DFT results

* Hf$_2$Ti$_2$Al$_3$ in #191, +1.5% [1$\bar{1}$00] uniaxial strain: DFT-r2SCAN lattice constant a 5.299 Å, lattice constant c 5.137 Å, density 7.154 g/cm³, mean distance to the nearest neighbour 2.664 Å, shortest distance from Al to its first shell of neighbours 2.616 Å, longest distance from Al to its first shell of neighbours 2.988 Å
* Ca$_2$H$_3$Br in #164, +1.6% [0001] uniaxial strain: DFT-HSE06 lattice constant a 3.898 Å, lattice constant c 6.990 Å, density 2.944 g/cm³, mean distance to the nearest neighbour 2.448 Å, shortest distance from H to its first shell of neighbours 2.265 Å, longest distance from H to its first shell of neighbours 2.592 Å [experiment: unstrained Ca2H3Br (P-3m1): a = 3.914, c = 6.97 Å (cell quoted from ICSD entry 420928)]
* Ta5Ni in Cmmm: DFT-PBEsol density of states within about 0.2 eV of the Fermi level 0.924 states/eV per atom, energy relative to the P4/mmm structure 17.80 meV/atom
* HfTa$_2$C in #63: DFT (LDA) (remark: doubtful: it includes the strain energy of another functional's geometry) formation energy -0.32 eV per atom
* ScInTe2 in R-3m: DFT-HSE06 (remark: without LO-TO splitting) highest zone-center phonon frequency 242 cm⁻¹
* Pb$_2$In$_2$S$_3$Po$_2$ in #164, biaxial ε$_∥$ = +2.4%, (0001) plane: rVV10 volume 29.9 Å³ per atom
* BaAlAsPO8 in P3m1: DFT-HSE06 density of states within about 0.4 eV of the Fermi level 0.454 states/eV per atom
* As$_4$S$_2$TeSeCl$_4$ in #8: r²SCAN+D3(BJ) volume 24.5 Å³ per atom
* MgTi$_3$Cu$_4$ in #166: DFT-r2SCAN net magnetic moment 0.31 μB per atom
* C2H7NS in Cc, at 1.5 GPa: rVV10 volume 8.7 Å³ per atom [experiment: C2H7NS (Cc) at ambient pressure: volume = 9.54 Å³/atom (193 K, diffraction)]
* In$_3$Te$_4$ in #166, +3% strain along [0001], no Poisson relaxation: TM density of states within about 0.2 eV of the Fermi level 0.206 states/eV per atom
* UCoAl in #189, +2.25% biaxial strain in (0001), no Poisson relaxation: PET-OMat-S (machine-learned potential) energy relative to the unstrained cell 11.67 meV/atom, mean in-plane stress, positive in tension 4.782 GPa
* beta-O: r²SCAN+D3(BJ) net magnetic moment 1.00 μB per atom
* Nb2V2C3N in R-3m: vdW-DF2 density of states within about 0.2 eV of the Fermi level 0.452 states/eV per atom
* PtAgCu$_2$ in #10: EAM (force field) lowest optical phonon at the zone centre (negative if imaginary) 64.72 cm⁻¹
* C20H8Cl2Mn2O8S2 in P-1: rVV10 shear modulus (Hill average) 5.22 GPa, Young's modulus (Hill average) 13.83 GPa, Poisson's ratio (Hill average) 0.326
* Cr$_2$GaC MAX phase, +1% [0001] uniaxial strain: PET-OMat-S (machine-learned potential) volume 11.2 Å³ per atom
* scheelite-type SrZnF$_4$: optB88-vdW (remark: doubtful: it includes the strain energy of another functional's geometry) formation energy -3.46 eV per atom
* V$_5$Si in #65, +2% biaxial strain in (001), no Poisson relaxation: DFT-r2SCAN mean distance to the nearest neighbour 2.572 Å, shortest distance from Si to its first shell of neighbours 2.602 Å, longest distance from Si to its first shell of neighbours 3.126 Å
* ReV2S2Se4 in P3m1: r²SCAN+rVV10 volume 20.3 Å³ per atom
* BaPbCl$_4$ in #123: RPA@r²SCAN formation energy -2.12 eV per atom
* Hf$_3$Ta$_3$In$_2$ in #107: DFT-PBEsol formation energy -0.09 eV per atom
* C7BrF4N in Pna21, at 3 GPa: rVV10 volume 12.1 Å³ per atom [experiment: C7BrF4N (Pna21) at ambient pressure: volume = 14.34 Å³/atom (180 K, diffraction)]
* NaBiS$_2$ in #141, +0.5% [110] uniaxial strain: DFT-PBEsol volume 23.0 Å³ per atom
* Sr4Ni5Pd3Sn2Ge6 in Fmm2: DFT-PBEsol formation energy -0.57 eV per atom
* Li$_2$HSbS$_4$ in #1: MACE-MPA-0 (machine-learned potential) shear modulus (Hill average) 9.74 GPa, Young's modulus (Hill average) 24.42 GPa, Poisson's ratio (Hill average) 0.253, longitudinal speed of sound in a polycrystal 3.456 km/s, transverse speed of sound in a polycrystal 1.986 km/s, elastic Debye temperature 233.4 K
* YZr2Co2 in I4/mmm: DFT-r2SCAN density of states within about 0.2 eV of the Fermi level 0.621 states/eV per atom
* RuAu5 in C2/m: DFT-HSE06 formation energy 0.25 eV per atom
* RaCaScSbO6 in F-43m: DFT-r2SCAN mean electron effective mass 0.57 electron masses
* monoclinic Ba$_2$BiTaO$_6$: DFT-PBEsol volume 15.6 Å³ per atom
* Ti$_5$TaSiC$_3$ in #156: DFT-HSE06 calculated band gap 0.00 eV
* NiCu$_{10}$Al$_3$ in #156: EAM (force field) bulk modulus 83 GPa